First-principles data

We ran HSE06 on ScV$_3$O$_9$ (space group P2$_1$/m, #11) (NM calculation) and found that its calculated minimum direct band gap is 1.95 eV and its density ρ is 4.36 g cm⁻³.

We ran ensemble Monte Carlo (on r2SCAN's valleys corrected by HSE06) on chalcopyrite magnesium silicon phosphide (space group I$\bar{4}$2d, #122) (bands: hse06, direction: fastest, kelvin: 300, field: 100, length: 50) and found that its electron mobility parallel to the electric field (Monte Carlo) is 520 cm2/V·s.

When Ba$_6$Ag$_5$ (space group Immm, #71) is calculated with r2SCAN, the magnetization M is 0.00 μ_B/atom.

We ran derived from HSE06, and from the study of a defect (r2SCAN, against HSE06's band edges) on H at an interstitial site in orthorhombic cesium molybdate and found that its energy of formation of singly positively charged hydrogen with the Fermi energy at the hydrogen donor level is 2.07 eV.

When Cu$_4$Au$_3$Zn (112) (space group P4/mmm, #123) is calculated with r2SCAN, the surface energy per unit area is 1.14 J/m^2.

When Na at an interstitial site in M-yttrium tantalate (space group C2/c, #15) is calculated with r2SCAN, against HSE06's band edges, the position of the defect's donor level below E$_{CBM}$ is 1.02 eV and the distance of the deepest charge transition level from the closer band edge is 1.02 eV.

We ran DD-r2SCANH with spin-orbit coupling on stannite Cu$_2$ZnSiTe$_4$ (space group I$\bar{4}$2m, #121) and found that its calculated VBM–CBM gap is 0.78 eV. In the lab, Cu2ZnSiTe4 (I-42m) shows a band gap of 1.47 eV (stannite, 300 K, direct).

We ran r2SCAN+rVV10 on Rb$_2$PtC$_2$ (space group P$\bar{3}$m1, #164) and found that its density ρ is 5.05 g cm⁻³, its energy above the convex hull of competing phases is -34 meV/atom and its crystal binding energy relative to isolated atoms is 4.77 eV/atom.

We ran r2SCAN on Cu$_4$Hg$_8$PtGa$_3$S$_{16}$ (space group I$\bar{4}$, #82) and found that its bulk modulus is 70 GPa.

When a Cu-on-Mg substitution in MgHgSi$_2$As$_4$ (space group I$\bar{4}$, #82) is calculated with the study of a defect (r2SCAN, along one configuration coordinate), the full width at half-maximum (FWHM) of the defect-related PL band at 300 K is 0.17 eV.

We ran r2SCAN+rVV10 on the (001) surface of BiAlO3 (space group Pcca) and found that its surface energy per unit area is 0.90 J/m^2.

We ran r2SCAN on Cs$_2$KZrOF$_5$ (space group I4mm, #107) and found that its magnetization M is 0.00 μ_B/atom.

When Sn$_4$GeTe$_4$Se (space group R3m, #160) is calculated with HSE06+D3, the calculated VBM–CBM gap is 0.27 eV.

We ran r2SCAN on ordered Mg$_{0.8}$Hg$_{0.2}$ (231) (space group I4/m, #87) and found that its workfunction is 3.82 eV.

We ran HSE06 on Mg$_3$Se$_2$S (space group Cmc2$_1$, #36) and found that its calculated minimum direct band gap is 3.85 eV, its calculated band-gap energy (incl. SOC) is 3.77 eV, its density ρ is 2.90 g cm⁻³ and its energy above the convex hull of competing phases is 7 meV/atom.

When SrBrCl (space group Pnma, #62) is calculated with r2SCAN, the ΔE$_f$ is -2.66 eV/atom.

When Zn2SnSiP4 (space group I-4) is calculated with HSE06, the calculated minimum direct band gap is 2.20 eV, the calculated band-gap energy (incl. SOC) is 2.00 eV, the density ρ is 3.99 g cm⁻³ and the energy above the convex hull of competing phases is 8 meV/atom.

We ran r2SCAN on TaVC (space group P3m1, #156) and found that its surface energy γ of the lowest-energy face in its most stable termination is 3.42 J/m^2 and its work function ϕ of the energetically favoured termination of the easiest-to-form crystal face is 3.70 eV.

When SnSiO$_3$ (space group P2/c, #13) is calculated with r2SCAN0, the atomic volume is 14.7 Å³ per atom.

When the (100) surface of NaInTe2 (space group I4/mcm) is calculated with r2SCAN+rVV10, the surface energy per unit area is 0.26 J/m^2.

When germanium telluride (space group Cmcm, #63) is calculated with r2SCAN+D4, the density ρ is 5.33 g cm⁻³, the energy above the convex hull of competing phases is 48 meV/atom and the density of states at the Fermi energy is 0.18 per eV per atom. When GeTe (R3m) is measured, the density is 6.14 g/cm³.

When interstitial N in Gd3Y5O12 (space group P1) is calculated with r2SCAN, the net cell magnetic moment change ΔM for one added N atom is -1 μ_B.

When Ag2HgGeTe3Se (space group Cm) is calculated with HSE06, the calculated VBM–CBM gap is 0.52 eV.

We ran r2SCAN+U on NaSrFeF$_6$ (space group P2$_1$2$_1$2$_1$, #19) and found that its atomic volume is 14.4 Å³ per atom. Experimentally, it has a volume of 14.51 Å³/atom (diffraction).

We ran r2SCAN+rVV10 on Cd$_3$Zn$_2$TeSe$_4$ (space group Cm, #8) and found that its bulk modulus is 56 GPa.

When a neutral O vacancy defect in BaDy$_2$MnO$_5$ (space group Pnma, #62) is calculated with r2SCAN+U (remark: 4f moments left out), the vacancy-induced change in total magnetic moment is 0.00 μ_B.

We ran r2SCAN on HfCuGe$_2$ (102) (space group P4/nmm, #129) and found that its surface energy per unit area is 1.50 J/m^2.

We ran r2SCAN on ScMgGa$_2$ (001) (space group Amm2, #38) (remark: on the Sc side of (001), next to Ga and Sc) and found that its r2SCAN energy of H$_2$ fragments coadsorbed on neighboring sites is -0.08 eV.

We ran r2SCAN on Dy$_3$Sc$_2$S$_7$ (space group C2/m, #12) (remark: 4f moments left out) and found that its magnetization M is 0.00 μ_B/atom.

We ran HSEsol on Cs$_{16}$CaHg$_7$I$_8$Br$_{24}$ (space group Cm, #8) and found that its calculated VBM–CBM gap is 3.63 eV.

When TbPtIn$_5$ (space group P4/mmm, #123) is calculated with r2SCAN+rVV10, the atomic volume is 22.9 Å³ per atom.

When Zr$_3$PbO (space group Cmcm, #63) is calculated with r2SCAN, the magnetization M is 0.00 μ_B/atom.